DFT results

crystal  space group  system  method  remark  result  lab value
TlCl  Fm-3m  -  DFT (PBE)  -  enthalpy of formation -1.1 eV atom⁻¹  TlCl (Pm-3m): formation enthalpy = -204.1 kJ/mol (298 K)
ordered CdSe0.75S0.25  No. 221  -  DFT (PBE)  -  ρ_calc 6.493 g/cm³; average nearest-neighbor distance 2.843 angstrom; lattice constant a 5.686 angstrom; average distance d_avg from S to the 6 nearest atoms 2.843 angstrom; average distance d_avg from Se to the 6 nearest atoms 2.843 angstrom  -
Sb2SeTe2  No. 160  atomically thin sheet, 3 layers  r²SCAN+D4  -  calculated bandgap 0.3 eV  bulk Sb2SeTe2 (alloy, R-3m): band gap = 0.42 eV (98 K, FTIR)
Al5GaNP2As3  No. 8  neutral Ga self-interstitial (Ga_{i}), 36-atom cell, from the pure elements  r²SCAN+SOC  doubtful: it includes the strain energy of another functional's geometry  formation enthalpy 1.6 eV  -
GeCu2O4  No. 70  Al at the Ge position (Al_{Ge}), 1 in 4  PET-OMat-S (machine-learned potential)  -  energy of substitution -2.5 eV  -
CdHgAsI  No. 160  neutral I antisite on the Hg site (I_{Hg}), 28-atom cell, from the pure elements  WC  doubtful: it includes the strain energy of another functional's geometry  formation enthalpy -0.5 eV  -
ordered RbAuI1.5Cl1.5  No. 1  -  r2SCAN meta-GGA  -  V/N 36 A^3/atom  -
niobium diselenide  No. 194  -  DFT-LDA  -  DOS within ~0.2 eV of EF 0.834 states/eV per atom  -
ordered In0.75Ga0.25As0.5P0.5  No. 38  -  MACE-MPA-0+D3(BJ) (machine-learned potential)  -  polycrystalline transverse sound velocity 2.261 km/s; elastic-constant Debye temperature TD 255.4 K  -
fluorite-type Al2Cu  -  (110) slab, 10.1 Å film  DFT (PBEsol)  -  average nearest-neighbor distance 2.476 angstrom; slab thickness d between the centres of the outermost atoms 8.132 angstrom; shortest nearest-neighbor distance 2.469 angstrom  -
NbWN2I2  No. 8  atomically thin sheet, 1 layer  PBE+D3(BJ)  doubtful: the cells may differ in a second way, such as a distortion that only some of them made, so their differences needn't come from the stated change  electron work function 6.1 eV  -
ordered Ge0.5Si0.5O2  No. 4  (100) slab, 8.8 Å film  PBE+D3(BJ)  -  electron affinity χ 4.2 eV  -
2H-aluminium phosphide  -  (10-10) slab, 10.1 Å film  DFT (PBEsol)  -  electron affinity χ 3.9 eV  -
Pb3GeSn2  No. 156  (11-20) slab, 9.5 Å film  DFT (PBE)  -  electron work function 4.1 eV  -
ZrMoSe4  No. 187  neutral Zr antisite on the Mo site (Zr_{Mo}), 24-atom cell, from the pure elements  r²SCAN+rVV10  -  formation enthalpy -1.7 eV  -
indium(III) nitride  -  (11-20) slab, 5.4 Å film  DFT (PBE)  -  average nearest-neighbor distance 2.116 angstrom; slab thickness d between the centres of the outermost atoms 3.680 angstrom; shortest nearest-neighbor distance 2.087 angstrom  -
Zr2PbSiO8  No. 119  -  DFT (PBEsol)  -  enthalpy of formation -2.6 eV atom⁻¹  -
Li6GeMoO8  No. 3  -  HSE06@PBE  -  calculated widest gap in the density of states around EF 4.215 eV; calculated energy gap between occupied and unoccupied states 4.215 eV  -
marcasite-type ruthenium diantimonide  -  (010) slab, 6.7 Å film  DFT (PBEsol)  -  electron work function 4.7 eV  -
W2MoS3Se3  Cm  sheet, 1 layer  rev-vdW-DF2  doubtful  ionization potential (IP) 5.7 eV  -
iron(III) antimonate  No. 65  -  rVV10  -  maximum site-projected spin moment 2.649 Bohr magnetons  -
α-cristobalite silicon dioxide  -  -  AM05  -  calculated minimum direct band gap 5.693 eV  SiO2 (P42/mnm): optical gap = 8.75 eV (single crystal, 290 K, optical absorption threshold)
ordered TiS1.5Se0.5  No. 156  neutral Se vacancy defect (Vac_{Se}), 24-atom cell  PBE+D3(BJ)  doubtful: the average over energy may be far from the value at the Fermi level itself, and can even change the other way  DOS within ~0.4 eV of EF 0.449 states/eV per atom  -
TaVS5  No. 25  atomically thin sheet, 1 layer  DFT (PBE)  doubtful  electron work function 5.8 eV  -
ordered Sn0.5Si0.5O2  No. 113  (100) slab, 4.5 Å film  GLLB-SC  -  calculated minimum direct band gap 5.293 eV  -
ordered Cd0.25Zn0.75O  No. 156  (11-20) slab, 6.6 Å film  HSEsol  -  electron affinity χ 4.5 eV  -
WSSe  -  atomically thin sheet  HSE06@PBE  -  calculated widest gap in the density of states around EF 2.277 eV; calculated energy gap between occupied and unoccupied states 2.277 eV  -
delta-Ni2Al3  -  (0001) slab, 4.9 Å film  DFT (PBE)  -  average nearest-neighbor distance 2.438 angstrom; slab thickness d between the centres of the outermost atoms 3.268 angstrom; shortest nearest-neighbor distance 2.432 angstrom  -
rock-salt ZrN  Fm-3m  -  DFT-LDA  -  bulk modulus 283 GPa  bulk modulus = 249 GPa (cubic rocksalt)
MgCd4ZnS6  P3m1  neutral Cu interstitial, 36-atom cell  r2SCAN meta-GGA  -  largest displacement of a host atom 0.190 angstrom  -
ordered CdS0.5Te0.5  No. 156  (11-20) slab, 6.5 Å film  PBE+D3(BJ)  -  ionization potential (IP) 5.5 eV  -
table salt  -  (001) slab, 11.2 Å film  DFT (PBE)  -  ionization potential (IP) 6.8 eV  NaCl (Fm-3m): ionisation energy = 8.54 eV (photoelectric threshold)